According to rev-vdW-DF2, Ti3V3Mo2WCo3 (space group Imm2) has a mean density of states in a window of roughly ±0.4 eV centred on E_F of 0.832 states/eV per atom. In experiments on unstrained PbSiO3 (P2/c), the volume is 14.79 Å³/atom (diffraction). According to BLYP, PbSiO3 (space group Pm-3m) (-1.5% biaxial strain in the (001) plane) has a V/N of 11.0 Å^3/atom. As measured, AuCaBi (F-43m) has a volume of 26.80 Å³/atom (diffraction). According to HSE06, half-Heusler AuCaBi has a V/N of 27.5 Å^3/atom. According to HSE06, KNa2VO4 (space group I-42m) (2.5 GPa) has a V/N of 14.4 Å^3/atom. At the PBEsol+DMFT level, Zn2NiSi (space group P63/mmc) shows a largest screened d-shell local moment in the paramagnetic phase of 0.033 μ_B, a largest instantaneous d-shell moment m_inst of 0.919 μ_B and a quasiparticle mass enhancement 1/Z of 1.065. According to TPSSh, Cu6AsN (space group Fm-3m) has a calculated band-gap energy of 1.37 eV. According to PBEsol, CsClBr6 (space group R-3m) has a formation enthalpy of -0.63 eV per atom. According to PET-OMAD-S+D3(BJ) (machine-learned potential), Cs3RbBr4 (space group Cmmm) (remark: without LO-TO splitting) has a highest Γ-point phonon frequency of 94 1/cm. According to HSE06, Hf2Ti2O (space group P4/mmm) (+1% uniaxial strain along [110]) (remark: without LO-TO splitting) has a highest Γ-point phonon frequency of 484 1/cm. According to PBEsol+SOC, ZrTi3N4 (space group Pmmm) (remark: doubtful: it includes the strain energy of another functional's geometry) has a formation enthalpy of -1.89 eV per atom. According to AM05, BaHfAs2 (space group R-3m) has a calculated band-gap energy of 0.00 eV. At the r2SCAN level, SrCa2SnO (space group P4/mmm) shows a max. Γ phonon freq. (computed cell) of 384.7 1/cm. According to PET-OMat-S (machine-learned potential), SnPbGe2Si8 (space group P1) has a bulk modulus B_0 of 67 GPa. At the mBEEF level, Sn3Ge2Si (space group I-4m2) shows a formation enthalpy of 0.09 eV per atom. At the HSE06 level, Nb4Ta3Mo2 (space group P-3m1) shows a V/N of 17.3 Å^3/atom. At the mBEEF level, Fe2InGe (space group Fm-3m) (remark: not the ground state) shows a net spin moment of 1.10 μ_B/atom.